Simulation summary

At the r2SCAN meta-GGA level, Na1 P4 Zr3 in R-3m, No. 166 shows a volume of 20.0 Å³ per atom.
According to r2SCAN+rVV10, Eu2 I1 Ni1 Rh1 in P-6m2, No. 187 has a volume of 25.8 Å³ per atom.
At the GGA-PBE level, Sn2 Y1 in Cmcm, No. 63 shows a volume of 26.6 Å³ per atom.
According to r2SCAN+rVV10, Ac2 Si12 Th5 in P6/mmm, No. 191 has a volume of 22.5 Å³ per atom.
According to r2SCAN+rVV10, As1 In1 Ni1 O6 in P4_2nm, No. 102 has a volume of 10.1 Å³ per atom.
At the r2SCAN meta-GGA level, Cu1 S7 Sn1 Tb3 in P6_3, No. 173 shows a volume of 21.5 Å³ per atom.
According to r2SCAN meta-GGA, BaBiO2I in Cmcm has a volume of 25.6 Å³ per atom. As measured, BaBiO2I (Cmcm) has a volume of 24.69 Å³/atom (diffraction).
According to rev-vdW-DF2, CsSbO3 in P-31c has a volume of 19.0 Å³ per atom.
At the r2SCAN meta-GGA level, GdY2Hg3 in P4/mmm shows a volume of 25.6 Å³ per atom.
At the r2SCAN meta-GGA level, lithium zinc chloride in I4/mmm, No. 139 shows a volume of 18.8 Å³ per atom. When Li2ZnCl4 (Fd-3m) is measured, the volume is 19.77 Å³/atom (diffraction).
According to r2SCAN meta-GGA, Ir3 P2 in P-4m2, No. 115 has a volume of 14.4 Å³ per atom.
According to r2SCAN+rVV10, Bi1 Lu1 O4 in Cmmm, No. 65 has a volume of 13.8 Å³ per atom.
According to r2SCAN+rVV10, PbTa2O6 in Amm2 has a volume of 13.8 Å³ per atom.
According to r2SCAN meta-GGA, magnesium orthotellurate in R-3, No. 148 has a volume of 11.0 Å³ per atom.
According to r2SCAN meta-GGA, orthorhombic perovskite strontium metaplumbate has a volume of 14.8 Å³ per atom. In the lab, it shows a volume of 14.54 Å³/atom (diffraction).
According to r2SCAN+rVV10, Ca2BiI in C2/c has a volume of 34.6 Å³ per atom.
According to r2SCAN meta-GGA, Al2 Se4 Sr1 in Cccm, No. 66 has a volume of 27.1 Å³ per atom.
At the r2SCAN meta-GGA level, Mg4Ti3C2 in R-3m shows a volume of 16.4 Å³ per atom.
According to r2SCAN+rVV10, Bi1 Li1 Pt1 in P4/nmm, No. 129 has a volume of 18.8 Å³ per atom.
At the r2SCAN meta-GGA level, HoAuPb in F-43m shows a volume of 25.7 Å³ per atom. Measurements on HoAuPb (F-43m) find a volume of 25.27 Å³/atom (diffraction).
According to r2SCAN meta-GGA, Ag1 Ba1 F1 S1 in P4/nmm, No. 129 has a volume of 21.1 Å³ per atom.
According to PBE0, CsOH in Pnma has a volume of 21.0 Å³ per atom.
According to r2SCAN meta-GGA, Bi4 O9 Sm2 in P2, No. 3 has a volume of 16.0 Å³ per atom.
At the r2SCAN+rVV10 level, germanium(II) selenide in R-3m, No. 166 shows a volume of 23.7 Å³ per atom. As measured, GeSe (Pnma) has a volume of 22.57 Å³/atom (diffraction).
At the GGA-PBEsol level, Ac1 Al1 Si1 in P-6m2, No. 187 shows a volume of 24.3 Å³ per atom.
According to r2SCAN meta-GGA, alpha-NaFeO2-type SrHfN2 has a volume of 14.3 Å³ per atom.
According to HSE06+D3, B1 I1 O3 Pb2 in P321, No. 150 has a volume of 21.8 Å³ per atom.
According to r2SCAN meta-GGA, Ge1 Rh1 Th1 in Cmcm, No. 63 has a volume of 21.4 Å³ per atom.
According to r2SCAN meta-GGA, Zr2Sb in I4/mmm has a volume of 22.7 Å³ per atom.
At the r2SCAN meta-GGA level, KMoO2(PO4) in Fddd shows a volume of 14.8 Å³ per atom.
At the r2SCAN+rVV10 level, K2Na3(N3)5 in C2/m shows a volume of 15.4 Å³ per atom.
According to r2SCAN+rVV10, Ag1 K2 P1 in Cmcm, No. 63 has a volume of 27.4 Å³ per atom. Measurements on it find a volume of 28.14 Å³/atom (diffraction).